calcite-type AlBO3 (R-3c)
functional: PET-MAD-S 1.6 (machine-learned potential)
mean κ_lat (T = 300 K): 40.73 W/m·K
300 K lattice thermal conductivity (LTC) transverse to the c axis: 41.26 W/m·K
phonon thermal conductivity along the c-axis at room temperature: 39.69 W/m·K
κl,avg (300 K, no isotope scattering): 41.27 W/m·K

wurtzite AlN (P63mc), +1% biaxial strain in the (0001) plane
functional: PET-OMat-S (machine-learned potential)
mean κ_lat (T = 300 K): 239.1 W/m·K
300 K lattice thermal conductivity (LTC) transverse to the c axis: 246.2 W/m·K
phonon thermal conductivity along the c-axis at room temperature: 224.7 W/m·K
κl,avg (300 K, no isotope scattering): 239.3 W/m·K
observed: unstrained AlN (P63mc): thermal conductivity = 285 W/(m K) (295 K), thermal conductivity = 180 W/(m K) (substrate ceramic)